Compound & Symmetry & Case & experiment & Functional & Remark & Result \\
\hline
molybdenum aluminum boride MoAlB$_4$ & Immm & substitutional S on the B site, 1 in 16 & - & LDA & - & average DOS within approximately ±0.4 eV of the Fermi level 0.272 states/eV per atom \\
C15 Al$_2$Sc & - & - & - & LAK & - & average DOS within approximately ±0.4 eV of the Fermi level 0.473 states/eV per atom \\
Ti-Pt-Cu compound TiPt$_9$Cu$_2$ & P4/mmm & neutral Pt vacancy (site 3 of 4), 48-atom cell & - & r²SCAN & - & average outward displacement of the defect's nearest neighbors -0.047 angstrom; greatest distance moved by any host atom 0.059 angstrom \\
Ir-Pt compound IrPt$_8$ & I4/mmm & (100) surface plane, 8.3 Å film & - & GGA-PBEsol & - & surface formation energy 2.33 J m-2 \\
Hf-Co-Cu compound Hf$_3$Co$_2$Cu & P4/mmm & (110) surface plane, 4.4 Å film & - & r²SCAN & - & average DOS within approximately ±0.2 eV of the Fermi level 0.853 states/eV per atom \\
FeCoPd2P2 & P-4m2 & Ag substituting for Pd, 1 in 8 & - & AM05 & doubtful: it includes the strain energy of another functional's geometry & substitution energy E$_{sub}$ 1.08 eV \\
ordered InP$_{0.375}$As$_{0.625}$ & P3m1 & substitutional Hg on the In site (site 3 of 8), 1 in 24 & - & r2SCAN+D4 & doubtful: the moment doesn't fit the electron count, so bands are partly filled on this k-mesh & total spin moment per cell 0.540 Bohr magnetons; maximum site-projected spin moment 0.041 Bohr magnetons \\
Ru-Ir-Cu-Al compound Ru$_2$IrCuAl$_2$ & P4/mmm & (101) surface plane, 8.4 Å film & - & BEEF-vdW & - & surface formation energy 2.40 J m-2 \\
B2 AlIr & - & substitutional Pb on the Al site, 3.12% Pb & - & r²SCAN & - & average DOS within approximately ±0.4 eV of the Fermi level 0.390 states/eV per atom \\
GeBi4Te7 & P-3m1 & Ir substituting for Bi (site 2 of 2), 1 in 12 & undoped GeBi4Te7 (P-3m1): band gap = 0.22 eV (0 K, intrinsic conductivity against temperature) & HISS & - & calculated maximum gap around the Fermi energy 1.062 eV; calculated HOMO-LUMO energy gap ΔE$_{HL}$ 1.062 eV \\
lanthanum oxide La$_2$O$_3$ & C2/m & substitutional N on the O site (6-fold site), under -1% of biaxial strain in the (11-20) plane, 1 in 18 & - & rSCAN & doubtful & total spin moment per cell 1 Bohr magnetons \\
rubidium bromide RbBr$_4$ & P1 & substitutional Na on the Rb site (9-fold site), 1 in 6 & - & HSE & - & substitution energy E$_{sub}$ 0.81 eV \\
Ta-Ag-Pt compound TaAg$_5$Pt$_3$ & Imm2 & - & - & PET-OMAD-S (machine-learned potential) & - & volume per atom 16.1 Å3/atom \\
Sc-Ru-Cu-Ga compound Sc$_4$RuCu$_2$Ga & R$\bar{3}$m & neutral Ga antisite on the Sc site (next to 4 Cu, 1 Ga, 3 Ru and 6 Sc), 32-atom cell, from the pure elements & - & HSE & doubtful: it includes the strain energy of another functional's geometry & formation energy E$_f$ 0.54 eV \\
zinc bismuth oxide ZnBi$_2$O$_4$ & C2/m & (010) surface plane, 6.8 Å film & - & r²SCAN & - & electron affinity χ 3.00 eV \\
CsKSeTe & P3m1 & - & - & GGA-PBEsol & - & bulk modulus B$_0$ 14 GPa \\
AuZn5 & P21/m & (001) surface, 11.3 Å film & - & optB88-vdW & doubtful: it includes the strain energy of another functional's geometry & surface formation energy 1.36 J m-2 \\
ZrHgS2 & R-3m & (11-20) surface, 5.4 Å film & - & BLYP & - & IP 4.19 eV \\
silver chromium titanium selenide Ag$_2$Cr$_2$TiSe$_6$ & P$\bar{3}$1m & (10$\bar{1}$0) surface plane, 16.3 Å film & - & HSEsol & - & maximum site-projected spin moment 3.174 Bohr magnetons \\
vanadium oxide V$_2$O$_3$ & C2/m & (100) surface plane, 9.9 Å film & - & HSEsol & doubtful: it includes the strain energy of another functional's geometry & surface formation energy 1.20 J m-2 \\
zirconium rhodium boride ZrRh$_3$B & Pm$\bar{3}$m & substitutional Pd on the Rh site, 1 in 24 & - & r2SCAN+rVV10 & - & substitution energy E$_{sub}$ 0.96 eV \\
yttrium hafnium cobalt arsenide YHfCoAs$_2$ & P6$_3$mc & (10$\bar{1}$0) surface plane, 10.4 Å film & - & GGA-PBEsol & - & surface formation energy 1.97 J m-2 \\
Al$_8$As$_2$P$_3$Sb$_3$ & Cm & - & - & r²SCAN & - & a-axis length 26.86 angstrom; length of lattice vector b 4.090 angstrom; lattice parameter c 7.090 angstrom \\
La-Hf-Zn compound LaHf$_2$Zn$_9$ & R$\bar{3}$m & neutral Zn vacancy (site 2 of 3), 36-atom cell, from the pure elements & - & r2SCAN+D3(BJ)-ATM & - & formation energy E$_f$ 0.83 eV \\